First-principles data

* Ir2B3 (P63/mmc): DFT-HSE06 (remark: without LO-TO splitting) top zone-centre optical mode 688 cm⁻¹
* Cd4Se3Te (Cm): DFT-PBEsol (remark: without LO-TO splitting) top zone-centre optical mode 179 cm⁻¹
* PtZn2O4 (Cmmm, #65): DFT-r2SCAN (remark: without LO-TO splitting) top zone-centre optical mode 589 cm⁻¹
* Au2N2C2SO (Pm, #6), under biaxial strain of +3% in the (001) plane, other dimensions fixed: r2SCAN+D3(BJ) (remark: without LO-TO splitting) top zone-centre optical mode 2262 cm⁻¹
* ScLuGe2O7 (C2, #5), fixed LaScGe2O7 cell: SevenNet-0+D3(BJ) (machine-learned potential) (remark: without LO-TO splitting) top zone-centre optical mode 838 cm⁻¹
* Zr2PdSb3 (P-4m2), +3% biaxial strain in the (001) plane, other dimensions held: DFT-HSE06 (remark: without LO-TO splitting) top zone-centre optical mode 174 cm⁻¹
* AlGa2P2As (P-3m1, #164): SG4 (remark: without LO-TO splitting) top zone-centre optical mode 285 cm⁻¹
* 2H-SiC (P63mc), +2.4% shear strain between [11-20] and [1-100]: DFT-r2SCAN (remark: without LO-TO splitting) top zone-centre optical mode 848 cm⁻¹ [observed: unstrained SiC (3-layer polytype, F-43m): highest zone-centre phonon = 795 cm⁻¹ (Raman)]
* AlZnCuAu (F-43m, #216): DFT-HSE06 (remark: without LO-TO splitting) top zone-centre optical mode 232 cm⁻¹
* AuZr2Sc2 (I4/mmm, #139): MACE-MPA-0 (machine-learned potential) (remark: without LO-TO splitting) top zone-centre optical mode 167 cm⁻¹
* GeSbSe3 (R-3, #148), +1% [1-100] uniaxial strain, lateral dimensions fixed: rVV10 (remark: without LO-TO splitting) top zone-centre optical mode 294 cm⁻¹
* Ni3Sn-type InTi3: DFT-PBEsol (remark: without LO-TO splitting) top zone-centre optical mode 267 cm⁻¹
* HgSiSbH (P3m1, #156): rev-vdW-DF2 (remark: without LO-TO splitting) top zone-centre optical mode 2066 cm⁻¹
* Mo3Ta2 (I4/mmm, #139): EAM (force field) (remark: without LO-TO splitting) top zone-centre optical mode 212 cm⁻¹
* HgKRbTe (F-43m, #216): DFT-PBEsol (remark: without LO-TO splitting) top zone-centre optical mode 103 cm⁻¹
* HgLiFrTeSe (C2221, #20): DFT-PBEsol (remark: without LO-TO splitting) top zone-centre optical mode 285 cm⁻¹